| formula | space group | case | method | remark | result | experiment |
|---|---|---|---|---|---|---|
| Sn2TiSiO8 | P3m1 | - | MACE-MPA-0 (machine-learned potential) | - | E_form -2.2 eV atom⁻¹ | - |
| CdSnPAs | R3m | - | DFT (LDA) | - | DOS within ~0.4 eV of EF 0.256 states/eV per atom | - |
| SiSSe | - | As substituting for Se in a sheet, 1 in 12 | DFT-PBE | doubtful | vacuum work function 5.5 eV | - |
| Zn2SSe | P3m1 | neutral Se-site vacancy, under -3% of biaxial strain in the (0001) plane, 36-atom cell | DFT-HSE06 | - | computed largest eigenvalue gap in the neighborhood of the Fermi level 2.931 eV; computed energy gap between occupied and unoccupied states 2.931 eV | - |
| sinoite (disilicon dinitride oxide) | - | B atom occupying a Si lattice site, 1 in 12 | MACE-MPA-0 (machine-learned potential) | - | ΔE_sub 1.6 eV | - |
| bulk Janus 3R-MoSSe | - | ultrathin sheet, 1 layer | r²SCAN+rVV10 | doubtful | electron affinity χ 3.8 eV | - |
| InBiSe2Te | R3m | ultrathin sheet, 2 layers | PBE+D3(BJ) | doubtful | valence band maximum below the vacuum level 5.3 eV | - |
| Sb8SeS11 | Pm | - | PBE+D3(BJ) | - | mean nearest-neighbour (NN) separation for selenium 2.714 Å; mean nearest-neighbour (NN) separation for sulfur 2.547 Å | - |
| Ga6P5As | P3m1 | - | DFT-r2SCAN | - | lattice parameter along the a axis 3.867 Å; unit-cell parameter c 19.14 Å | - |
| Ni5Pt4Fe2Mn | P4mm | Au atom occupying a Ni lattice site (next to 4 Fe, 4 Ni and 4 Pt), 20% Au | DFT-PBEsol | - | DOS within ~0.4 eV of EF 0.962 states/eV per atom; spin polarization near EF -37.94 %; total spin moment ms of the cell 13.38 μB; highest spin moment of any atom 3.433 μB | - |
| GaAlTeSe | P3m1 | - | PBE+D3(BJ) | - | compression modulus 29 GPa | - |
| Ta2PdS3Se3 | - | Bi atom occupying a Se lattice site (site 1 of 3) in a sheet, 1 in 9 | DFT (LDA) | doubtful | vacuum work function 5.6 eV | - |
| fluorite strontium fluoride | - | (110) surface, 12.0 Å film | DFT (LDA) | - | electron affinity χ 1.1 eV | - |
| ZrHfBa2O6 | P4/mmm | - | RPBE | - | computed largest eigenvalue gap in the neighborhood of the Fermi level 3.293 eV; computed energy gap between occupied and unoccupied states 3.293 eV | - |
| Ni2ZnO4 spinel | - | - | DFT-PBE | - | DOS within ~0.4 eV of EF 0.519 states/eV per atom; spin polarization near EF 88.96 %; highest spin moment of any atom 0.786 μB | - |
| Mg3Zn4O7 | R3m | - | r²SCAN+D4 | - | computed largest eigenvalue gap in the neighborhood of the Fermi level 1.742 eV; computed energy gap between occupied and unoccupied states 1.742 eV | - |
| Zn2GeSiN4 | Pc | - | DFT-PBE | - | average distance from Si to its 4 nearest neighbors 1.771 Å | - |
| SnGeRhVTe6 | - | ultrathin sheet | DFT-PBE | doubtful: the cell and its end members may not have kept one structure | enthalpy of mixing from the two-dimensional end members Ge2RhVTe6 and Sn2RhVTe6 of the same structure type 3.146 meV atom⁻¹ | - |
| zinc-blende AlP | F-43m | In substituting for Al, 1 in 16 | DFT-r2SCAN | doubtful: it includes the strain energy of another functional's geometry | ΔE_sub 0.8 eV | - |
| ZrHfGe2O8 | I-4 | - | DFT-PBEsol | - | CBM effective mass 0.77 mₑ | - |
| ZnMg2O3 | P-3m1 | Cu atom occupying a Zn lattice site, 1 in 9 | DFT-HSE06 | - | computed energy gap between occupied and unoccupied states 2.281 eV; total spin moment ms of the cell 1 μB; highest spin moment of any atom 0.748 μB | - |
| Co3ScB2 | P6/mmm | C atom occupying a B lattice site, 25% C | DFT-PBEsol | - | DOS within ~0.4 eV of EF 0.521 states/eV per atom | - |
| In5P2As3 | R3m | (11-20) surface, 6.5 Å film | DFT-r2SCAN | - | computed smallest direct gap 1.115 eV | In5P2As3 (alloy, F-43m): band gap = 0.79 eV (film, 77 K, photoluminescence) |
| B2 MgAu | Pm-3m | - | DFT-PBEsol | - | DOS within ~0.2 eV of EF 0.271 states/eV per atom; avg. Fermi velocity vF 13.04 10⁵ m/s | - |